| compound | symmetry | method | remark | result | measured |
|---|---|---|---|---|---|
| YZn2Al | Fm-3m | r2SCAN | - | magnetization M 0.0 Bohr magnetons per atom | - |
| LiIO3 | P63 | G0W0 with spin-orbit coupling | - | calculated electronic band gap 6.2 eV | band gap 4.43 eV (experimental indirect gap at room temperature) |
| monoclinic Pb(BF4)F | Cm | r2SCAN | without LO-TO splitting | maximum zone-center phonon frequency (no LO-TO splitting) 1091 cm⁻¹ | - |
| CsScO2 | P63/mmc | r2SCAN | - | V/N 16 Å³ per atom | - |
| trigonal Sc2NCl2 | P-3m1 | r2SCAN+rVV10 | - | formation enthalpy -2.3 eV per atom | - |
| orthorhombic Na3TaO4 (sodium orthotantalate) | Pmn21 | r2SCAN | - | crystallographic density D_x 4.15 g/cm^3; cohesive energy 5.27 eV per atom | - |
| hexagonal MnS (manganese sulfide) | P63/mmc | HSE06 | - | calculated electronic band gap 2.4 eV | - |
| cubic LiPd2Pb | Fm-3m | r2SCAN | - | formation enthalpy -0.4 eV per atom | - |
| PbCl2-type stannous chloride | - | optB86b-vdW | - | magnetization M 0.0 Bohr magnetons per atom | - |
| tetragonal Rb5LiMoO6 | P-42m | r2SCAN | - | formation enthalpy -1.7 eV per atom | - |
| hexagonal Ca2PtGe3 | P6/mmm | r2SCAN | - | calculated electronic band gap 0.0 eV | - |
| Ba2BN2Cl | R-3m | HSE06 | - | calculated min. direct gap 4.08 eV | - |